With PBE+D3(BJ), we obtain for HfZrCl8 [P2] (-1% biaxial strain in the (100) plane) a theoretical band gap of 3.56 eV.
Calculations on Cu2NF [P-4m2] with WC yield a DOS near E_F (about ±0.2 eV) of 0.325 states/eV per atom and an average Fermi velocity of 3.512 10⁵ m/s.
Calculations on YAuAl [F-43m] with GGA-PBE yield an atomic volume of 24.0 Å³/atom.
With RPBE, we obtain for Fe3Rh2Co3Ga2 [P4mm] a DOS near E_F (about ±0.2 eV) of 0.473 states/eV per atom, a spin polarization ratio near the Fermi energy of -34.38 % and a maximum spin magnetic moment on a single atom of 3.084 μ_B.
Calculations on Ba2SnO4 (dibarium stannate) [Pnma] with SevenNet-0 (machine-learned potential) (remark: without LO-TO splitting) yield a top zone-centre optical mode of 666 cm^-1.
Calculations on Ba2HfO4 [I4/mmm] with GGA-PBE yield an a-axis lattice constant of 4.193 angstrom, a lattice constant c of 13.62 angstrom, a ρ_calc of 7.169 g/cc, an average nearest-neighbor distance ⟨d_NN⟩ of 2.272 angstrom and a d_max from Ba to its first coordination shell of 2.967 angstrom.
Calculations on Mg2Ag3Zn [R-3m] (in the unit cell of Mg2Cu3Zn) with GGA-PBE yield an average nearest-neighbor distance ⟨d_NN⟩ of 2.632 angstrom and an average distance from the Ag site to its 6 nearest neighbors of 2.511 angstrom.
Calculations on In4SbAs3 [P-43m] with GGA-PBEsol yield an a-axis lattice constant of 6.185 angstrom, a ρ_calc of 5.655 g/cc, an average nearest-neighbor distance ⟨d_NN⟩ of 2.665 angstrom, a min. As–1NN distance of 2.651 angstrom and a d_max from As to its first coordination shell of 2.651 angstrom.
Calculations on K2NiF4-type Ca2SiO4 [I4/mmm] (+1% biaxial strain in the (110) plane) with MACE-MPA-0 (machine-learned potential) yield an E(ε) − E(0) of 2.501 meV atom⁻¹ and an average in-plane stress (tensile positive) of 3.584 GPa.
With LDA, we obtain for Na3SbSeS3 [R3m] (ε_biax = -2.25% in the (0001) plane, all other strains zero) a directionally averaged hole effective mass (harmonic mean) of 0.825 m_e.
Calculations on CuCd4As3 [P-6m2] with GGA-PBEsol yield an a-axis lattice constant of 4.716 angstrom, a lattice constant c of 8.803 angstrom, a ρ_calc of 7.229 g/cc, an average nearest-neighbor distance ⟨d_NN⟩ of 2.726 angstrom, a min. As–1NN distance of 2.569 angstrom and a d_max from As to its first coordination shell of 3.117 angstrom.
With GGA-PBE, we obtain for pyrochlore lead pyrotantalate (at 12 GPa) an a-axis lattice constant of 10.57 angstrom, a ρ_calc of 9.989 g/cc, an average nearest-neighbor distance ⟨d_NN⟩ of 2.067 angstrom, a min. O–1NN distance of 1.984 angstrom, a d_max from O to its first coordination shell of 2.289 angstrom and a volume change of -6.493 %.
With PET-MAD-S 1.6 (machine-learned potential), we obtain for SeMoO6 [P4/mmm] a lowest optical phonon frequency at Γ (imaginary shown as negative) of -267.7 cm^-1.
Calculations on MgCuO2 [P3m1] with GGA-PBEsol (remark: doubtful) yield a DOS near E_F (about ±0.2 eV) of 0.602 states/eV per atom and a maximum spin magnetic moment on a single atom of 0.416 μ_B.
With PET-OMAD-S (machine-learned potential), we obtain for K2NiF4-type Ba2ZrS4 (under biaxial strain of -0.5% in the (001) plane) an atomic volume of 26.9 Å³/atom.
With HSE06@PBE, we obtain for AlBN2 [R3m] a theoretical band gap of 4.47 eV.
Calculations on NbWS4 [P-6m2] (under biaxial strain of +1% in the (0001) plane) with PBE+D3(BJ) yield an a-axis lattice constant of 3.259 angstrom, a lattice constant c of 11.98 angstrom, a ρ_calc of 6.102 g/cc, an average nearest-neighbor distance ⟨d_NN⟩ of 2.443 angstrom, a min. W–1NN distance of 2.429 angstrom and a d_max from W to its first coordination shell of 2.429 angstrom.
Calculations on Au2GaSn2Sb [P-4m2] with MACE-MPA-0 (machine-learned potential) yield a G_Hill of 5.15 GPa, an isotropic Young's modulus in the Voigt–Reuss–Hill (VRH) scheme of 15.07 GPa, a C11 of 78.85 GPa, a C12 of 67.19 GPa, a C13 of 55.15 GPa and a C33 of 93.04 GPa.
Experimentally, LaPb3 (Pm-3m) has a formation enthalpy of -49.18 kcal/mol (AuCu3 type, 298 K, DTA). Calculations on LaPb3 [Pm-3m] with GGA-PBE yield a formation energy of -0.42 eV per atom.
With PBE+D3(BJ), we obtain for VSnSe4 [P2/m] an atomic volume of 22.4 Å³/atom.
With MACE-MPA-0 (machine-learned potential), we obtain for BaPbSn2O6 [P4/mmm] (+1.6% uniaxial strain along [110]) an E(ε) − E(0) of 2.239 meV atom⁻¹ and a uniaxial stress σ (positive in tension) of 3.108 GPa.
Calculations on BAs (boron monoarsenide) [P63/mmc] with rev-vdW-DF2 yield a formation energy of 0.42 eV per atom.
With r²SCAN, we obtain for EuSrHfZrO6 [F-43m] (at 2 GPa) a magnetization M of 0.70 μB/atom.
In experiments on AgInO2 (3-layer polytype, R-3m), the band gap is 2.1 eV (powder, diffuse reflectance). With B3LYP, we obtain for 2H-silver indium oxide a theoretical band gap of 1.91 eV.